Simulation summary

Experiment gives CaMg(CO3)2 (R-3) a formation enthalpy of -557.6 kcal/mol (dolomite, 298 K). r2SCAN meta-GGA gives dolomite CaMg(CO3)2 in R-3 a ΔE_f of -2.33 eV per atom. BEEF-vdW predicts that orthorhombic Rb2CuVS4 in Fddd has a ΔE_f of -1.08 eV per atom. SCAN gives monoclinic Pb3BiV3O12 in Cc a ΔE_f of -2.06 eV per atom. vdW-DF-cx predicts that beta-NaFeO2-type ZnGeN2 has a ΔE_f of -0.33 eV per atom. In the lab, CsBr (Pm-3m) shows a formation enthalpy of -405.8 kJ/mol, or -2.103 eV/atom (298 K). GGA-PBE predicts that B2 CsBr has a ΔE_f of -1.77 eV per atom. revPBE+D3 gives thortveitite-type Mn2P2O7 (remark: D3 may have made this false) a ΔE_f of -1.97 eV per atom. rev-vdW-DF2 gives trirutile NiTa2O6 a ΔE_f of -2.51 eV per atom. Experiment gives CaNb2O6 (Pbcn) a formation enthalpy of -2675.2 kJ/mol (298 K). DFT-LDA gives columbite CaNb2O6 a ΔE_f of -3.20 eV per atom. LAK gives cubic BeTe in F-43m a ΔE_f of -0.38 eV per atom. In the lab, PbCl2 (Pnma) shows a formation enthalpy of -1.24 eV/atom (standard enthalpy quoted from a thermochemical table). HSE06 hybrid DFT gives cotunnite (PbCl2) in Pnma a ΔE_f of -1.23 eV per atom. As measured, AgInTe2 (I-42d) has a formation enthalpy of -123 kJ/mol. DFT-LDA predicts that chalcopyrite AgInTe2 has a ΔE_f of -0.20 eV per atom. optB86b-vdW gives hexagonal CsMnBr3 in P63/mmc a ΔE_f of -1.30 eV per atom. BEEF-vdW gives tetragonal zircon BiVO4 in I41/amd a ΔE_f of -2.00 eV per atom. vdW-DF2 gives rhombohedral perovskite CsGeCl3 a ΔE_f of -1.65 eV per atom. Measurements on PdS (P42/m) find a formation enthalpy of -75 kJ/mol. vdW-DF-cx predicts that tetragonal PdS has a ΔE_f of -0.41 eV per atom. In experiments on MgH2 (P42/mnm), the formation enthalpy is -75.3 kJ/mol (298.15 K). r2SCAN+D4 predicts that α-MgH2 in P42/mnm has a ΔE_f of -0.30 eV per atom.